Zr2TaZn (Pmmm, orthorhombic); r²SCAN; mean atomic volume: 19.5 Å³ per atom
Co28Ni (I-43m, cubic); r²SCAN; mean atomic volume: 10.9 Å³ per atom
Ta2Nb2In (C2/m, monoclinic); r²SCAN; mean atomic volume: 18.8 Å³ per atom
Co2NbGa (P63/mmc, hexagonal); r²SCAN; mean atomic volume: 13.6 Å³ per atom [experiment: Co2NbGa (Fm-3m): volume 13.17 Å³/atom (diffraction)]
ordered Cs1.5K0.5CuCl3 (P-3m1, trigonal); r2SCAN+rVV10; mean atomic volume: 38.3 Å³ per atom
Sc5Rh3 (P63/mcm, hexagonal); r²SCAN; mean atomic volume: 18.8 Å³ per atom
Ca3Zn4Sn2 (C2/m, monoclinic); r²SCAN; mean atomic volume: 23.2 Å³ per atom
Y3Au7Si4 (C2/m, monoclinic); r²SCAN; mean atomic volume: 18.6 Å³ per atom
TlSb(AsO4)2 (P-3, trigonal); r²SCAN; mean atomic volume: 15.7 Å³ per atom
La2Sc2Pt2O (I4/mmm, tetragonal); r²SCAN; mean atomic volume: 20.8 Å³ per atom
Sr2Au2Sn3 (Cmcm, orthorhombic); r²SCAN; mean atomic volume: 27.2 Å³ per atom
PdAg6Au (P4/mmm); r²SCAN; mean atomic volume: 16.9 Å³ per atom
RbSrHgBi (F-43m); r2SCAN+rVV10; mean atomic volume: 35.4 Å³ per atom
ZrPd2Zn (Fm-3m, cubic); r²SCAN; mean atomic volume: 16.3 Å³ per atom
Hf3ZrZn4 (P4/mmm); r²SCAN; mean atomic volume: 17.8 Å³ per atom
CsCuCl2F (I4/mmm, tetragonal); r2SCAN+U+rVV10; mean atomic volume: 23.2 Å³ per atom
YCoPd2Ga4 (R-3m, rhombohedral); r²SCAN; mean atomic volume: 16.4 Å³ per atom
CaZn2MnF8 (I-4); r2SCAN+U; mean atomic volume: 12.1 Å³ per atom
Sr2RhCu (Amm2); r²SCAN; mean atomic volume: 26.8 Å³ per atom
LaRu2Ga3 (P6/mmm, hexagonal); r²SCAN; mean atomic volume: 17.9 Å³ per atom
Na2MnSn2S6 (C2/m, monoclinic); r²SCAN; mean atomic volume: 22.1 Å³ per atom
NaSr2CeF8 (I-4m2, tetragonal); r2SCAN+U; mean atomic volume: 15.6 Å³ per atom
MgZrCu (I4mm); r²SCAN; mean atomic volume: 18.5 Å³ per atom
Th2Zn17-type Sm2Fe17N3; r²SCAN; mean atomic volume: 12.6 Å³ per atom